- Zn$_{2}$La$_{4}$SrBaO$_{10}$ [#97]: r²SCAN+D3(BJ)-ATM frequency of the lowest Γ-point optical mode (negative values denote imaginary frequencies) 52.97 cm⁻¹, average high-frequency dielectric constant 4.407, long-wavelength refractive index n$_{∞}$ averaged over polarisation directions 2.099, birefringence (n$_{e}$ − n$_{o}$) -0.038
- SrCu2SiS3Se [P1]: GGA-PBEsol bulk elastic modulus 44 GPa
- Zn$_{3}$HgSeTe$_{3}$ [#25]: GGA-PBEsol polycrystalline shear modulus in the Voigt-Reuss-Hill approximation 21.63 GPa, VRH Young's modulus 56.76 GPa, Poisson's ratio from the Hill-averaged bulk and shear moduli 0.312, polycrystalline P-wave velocity 3.518 km/s, S-wave velocity of the polycrystalline material 1.839 km/s
- TaLaAsO [#129]: MACE-MPA-0 (machine-learned potential) cell volume per atom 19 Å³ per atom
- AlYO$_{3}$ [#167], -1.2% biaxial strain in the (0001) plane: GGA-PBEsol cell volume per atom 10 Å³ per atom; vs measured: unstrained AlYO3 (P63/mmc): volume 12.34 Å³/atom (diffraction)
- Ga$_{2}$CuLiSe$_{4}$ [#121], +0.5% uniaxial strain along [100]: r²SCAN total energy per atom referenced to zero strain 0.076 meV/atom, σ$_{uniaxial}$ (tensile > 0) 0.219 GPa
- AlWNb$_{6}$ [#200]: PET-MAD-S 1.6 (machine-learned potential) frequency of the lowest Γ-point optical mode (negative values denote imaginary frequencies) 107.5 cm⁻¹
- RbCsTeF$_{4}$Br$_{2}$ [#119]: r²SCAN average high-frequency dielectric constant 2.733, long-wavelength refractive index n$_{∞}$ averaged over polarisation directions 1.653, birefringence (n$_{e}$ − n$_{o}$) 0.401
- Co2HfGa [P4/mmm]: HSE06 (remark: without LO-TO splitting) top zone-centre optical mode 245 cm⁻¹
- Pt$_{2}$S$_{2}$SeTe [#6], +2.25% shear strain between [010] and [100]: HSE06+D3(BJ) calculated band gap 0.0 eV
- GaCdPdBa [#160], +2% uniaxial strain along [0001]: r²SCAN ⟨ε$_{⊥}$⟩ -0.581 %
- Zn2SeTe [I-42d]: WC (remark: doubtful: it includes the strain energy of another functional's geometry) structural energy difference relative to the P3m1 form -20.92 meV/atom
- Sc3CuZn3Si2 [P-62m]: PET-MAD-S 1.6 (machine-learned potential) elastic stiffness constant C$_{44}$ 85.78 GPa, Poisson's ratio from the Hill-averaged bulk and shear moduli 0.211, polycrystalline P-wave velocity 5.897 km/s, S-wave velocity of the polycrystalline material 3.568 km/s, Debye temperature Θ$_{D}$ from the average sound velocity 464.3 K
- Ge$_{6}$SiC [#160]: MS-B86bl near-Fermi-level density of states (DOS, window half-width ≈ 0.2 eV) 0.060 states/eV per atom
- In$_{2}$Zn$_{3}$O$_{6}$ [#160], -1.5% biaxial strain in the (0001) plane: GGA-PBEsol (remark: without LO-TO splitting) top zone-centre optical mode 747 cm⁻¹
- PbNb2O6 [C2/m]: AM05 E$_{f}$ -2.4 eV/atom
- Cs$_{2}$B$_{2}$ZrO$_{6}$ [#166]: GGA-PBEsol (remark: doubtful: it relaxed to a cell whose proportions differ from the given one's by over 8%) hole effective mass m$_{h}$* harmonically averaged over directions 1.679 m0, polycrystalline shear modulus in the Voigt-Reuss-Hill approximation 33.12 GPa, VRH Young's modulus 79.97 GPa, elastic stiffness constant C$_{11}$ 196.0 GPa, elastic stiffness constant C$_{12}$ 56.75 GPa
- trigonal BaSi$_{2}$, +0.75% biaxial strain in the (0001) plane: WC near-Fermi-level density of states (DOS, window half-width ≈ 0.2 eV) 0.340 states/eV per atom, Fermi-surface average of v$_{F}$ 5.628 10⁵ m/s
- SrCu2Te2 [I4/mmm], +2.4% uniaxial strain along [100], other dimensions held: HSE12s+SOC calculated minimum direct band gap 1.284 eV, total energy per atom referenced to zero strain 4.085 meV/atom, σ$_{uniaxial}$ (tensile > 0) 2.147 GPa
- W$_{2}$Ge$_{3}$ [#139]: GGA-PBEsol near-Fermi-level density of states (DOS, window half-width ≈ 0.2 eV) 0.484 states/eV per atom, polarization-averaged intraband plasma energy 4.836 eV, ω$_{p}$ (basal plane) 4.866 eV, free-carrier plasma energy in the c direction 4.774 eV, ⟨ρλ⟩ (orientational average) 12.99 10⁻¹⁶ Ω m², ρ$_{0λ}$ within the basal plane 11.73 10⁻¹⁶ Ω m²
- MgCa$_{2}$Se$_{3}$ [#71]: rev-vdW-DF2 E$_{f}$ -1.8 eV/atom
- ordered Hf$_{0.5}$Zr$_{0.5}$O$_{2}$ [#65]: B3PW91 calculated band gap 5.6 eV
- rock-salt TaC [Fm-3m], -1.5% uniaxial strain along [111]: HSE06 frequency of the lowest Γ-point optical mode (negative values denote imaginary frequencies) 574.1 cm⁻¹
- ScTiCu4In2 [P4/mmm]: r²SCAN cell volume per atom 15 Å³ per atom